r²SCAN gives rhombohedral strontium silver antimonide SrAg4Sb2 (space group R-3m) a lattice constant a of 4.749 Å, a lattice constant c of 25.36 Å, a density of 7.671 g/cm³, a mean distance to the nearest neighbour of 2.896 Å and a shortest distance between two atoms of 2.804 Å. When it is measured, a = 4.74, c = 25.029 Å (295 K, diffraction).

GGA-PBEsol gives a Pt dopant on a Cu site (Pt_Cu) (next to 2 Al, 4 Co and 8 Cu) in tetragonal intermetallic CoCu2Al (space group P4mm) (1 in every 16 substituted) a lattice constant a of 2.895 Å, a lattice constant c of 5.557 Å, a mean distance from the doped site to its 14 nearest neighbours of 2.668 Å and a change in volume per atom of 1.292 %.

GGA-PBE predicts that monoclinic Al3 C4 O4 V3 (space group Pm) has a lattice constant a of 7.555 Å, a lattice constant b of 3.262 Å and a lattice constant c of 7.828 Å.

GGA-PBE predicts that monoclinic ordered Ge0.25Si0.75 (space group C2) has a lattice constant a of 9.520 Å, a lattice constant b of 6.744 Å, a lattice constant c of 6.740 Å and a β of the conventional cell of 134.9 °.

PBE+D3(BJ) gives rhombohedral ordered In0.5Ga0.5S (space group R3m) a lattice constant a of 3.726 Å, a lattice constant c of 23.65 Å, a density of 4.358 g/cm³, a mean distance to the nearest neighbour of 2.442 Å and a mean spacing of the layers of 7.883 Å.

r²SCAN predicts that triclinic ordered Ga0.75Al0.25P (space group P1) has a lattice constant a of 3.859 Å, a lattice constant b of 6.683 Å and a lattice constant c of 6.683 Å.

r²SCAN predicts that a S dopant on a P site (S_P) in a sheet of P1 Pb1 Te3 (1 in every 6 substituted) has a lattice constant a of 7.496 Å, a height between the outermost atoms of 3.925 Å, a mean distance from the doped site to its 4 nearest neighbours of 2.716 Å and a change in area per atom of 0.844 %.

r²SCAN predicts that a S dopant on an I site (S_I) in rhombohedral CsGeI3 (dopant: S, 4.76%) has a lattice constant a of 8.439 Å, a lattice constant c of 10.49 Å, a mean distance from the doped site to its 2 nearest neighbours of 2.298 Å and a change in volume per atom of -4.913 %.